Compound & Symmetry & Case & Method & Calculated band-gap energy [eV] & experimental value \\
\hline
Fe4Al3 & - & (001) film, about 10 Å thick ({100} on the underlying cubic axes) & r2SCAN & 0.0 & - \\
HfPd2Au & P4/mmm & (110) surface, 12.1 Å film & r2SCAN+SOC & 0.0 & - \\
Bi2Se3 & P21/m & - & mBEEF & 1.3 & Bi2Se3 (rhombohedral tetradymite, R-3m): band gap = 0.22 eV (10 K, luminescence) \\
WRh$_2$(001) surface & I4$_1$/amd, no. 141 & thickness t = 22.9 Å & HSE06 & 0.0 & - \\